DFT results

scandium iridium boride Sc2Ir6B (space group Fm-3m, cubic), (111) face, 13.8 Å film / r²SCAN / density of states within about 0.2 eV of the Fermi level: 0.659 states/eV per atom
1T-SnS2, neutral S_Sn, 27-atom cell, Sn-rich / rev-vdW-DF2 / formation energy: 3.44 eV
Zr-Mn-Cu-Au compound Zr12Mn2CuAu (space group Cmmm, orthorhombic) / PET-OMat-S (machine-learned potential) / transverse speed of sound in a polycrystal: 2.238 km/s / elastic Debye temperature: 274.0 K
Ca-Y-Au-Sn compound CaYAuSn (space group F-43m, cubic) / HSE / formation energy: -0.79 eV/atom
strontium nickel germanide SrNiGe2 (space group R-3m, rhombohedral), (11-20) face, 4.0 Å film / r²SCAN / density of states within about 0.2 eV of the Fermi level: 0.721 states/eV per atom
Mg-Rh-Pt compound MgRh2Pt (space group P4/mmm, tetragonal), Ru_Rh, 1 in 16 / HISS / density of states within about 0.4 eV of the Fermi level: 0.428 states/eV per atom
Ge3 Mo1 Si1 V1 (space group Cm, monoclinic) / GGA-PBEsol / formation energy: -0.30 eV/atom
Ti-In compound TiIn3 (space group I4/mmm, tetragonal), (100) face, 4.2 Å film / PBEsol+DMFT / largest lasting moment of a d shell in the paramagnet: 0.800 μB / largest instantaneous moment of a d shell: 1.859 μB / mass enhancement of the quasiparticles: 1.465
Ca1 Ge2 Pt1 Si1 (space group I4mm, tetragonal) / PET-MAD-S 1.6 (machine-learned potential) / formation energy: -0.61 eV/atom
Pt-Ni-Cu compound PtNi2Cu3 (space group Cm, monoclinic) / OFR2 / density of states within about 0.4 eV of the Fermi level: 1.135 states/eV per atom
sodium calcium aluminum phosphide Na3Ca3AlP4 (space group P6_3mc, hexagonal), Se_P (4-fold site), 1 in 16 / PET-OMat-S+D3(BJ) (machine-learned potential) / substitution energy: -0.97 eV
NpTe (space group Pm-3m), (110) surface, 10.4 Å film / HSE (remark: doubtful: this k-mesh is coarse for a metal) / work function: 3.12 eV
Ru-Al compound RuAl5 (space group I4/mcm, tetragonal) / r²SCAN / density of states within about 0.4 eV of the Fermi level: 0.423 states/eV per atom
CuInSnTe4 (space group I-4) / PET-MAD-S 1.6+D3(BJ) (machine-learned potential) / volume: 32.2 Å³/atom
Ti-Pd compound Ti2Pd5 (space group P-1, triclinic) / mBEEF / density of states within about 0.4 eV of the Fermi level: 0.663 states/eV per atom
Ti-Co compound Ti5Co7 (space group P-3m1, trigonal), (10-10) face, 8.2 Å film / GGA-PBEsol / work function: 4.17 eV
cesium actinium yttrium sulfide Cs2AcYS4 (space group P2/m, monoclinic), As_S (next to 2 Ac and 1 Y), 1 in 16 / r²SCAN / substitution energy: 3.29 eV
Ir1 P1 Te1 (space group Pca2_1, orthorhombic), (010) face, 6.1 Å film / HSE / electron affinity: 4.03 eV
BaAl2Ge2 (space group I4/mmm), (101) surface, 16.1 Å film / r²SCAN / density of states within about 0.2 eV of the Fermi level: 0.236 states/eV per atom
Ni-Al compound Ni2Al3 (space group I4/mmm, tetragonal) / OFR2 / theoretical band gap: 0.00 eV
Pd3 Se2 Te8 Ti2 (space group P3m1, trigonal), neutral Ti_Pd (site 3 of 3), 45-atom cell / HSEsol / density of states within about 0.4 eV of the Fermi level: 0.385 states/eV per atom
Mo1 S1 Se3 W1 (space group R3m, rhombohedral) / PBE0 / theoretical widest gap near the Fermi level: 1.585 eV / theoretical gap between filled and empty levels: 1.585 eV
Tm-Au-Sn compound TmAuSn (space group F-43m, cubic) / MACE-MPA-0 (machine-learned potential) / volume: 24.7 Å³/atom; vs experimental value: volume = 23.86 Å³/atom (diffraction)
vanadium oxide V2O5 (space group Fdd2, orthorhombic), neutral v_O (site 3 of 3), 28-atom cell / r²SCAN / mean outward shift of the defect site's first shell of neighbours: 1.522 Å / largest shift of a host atom: 1.531 Å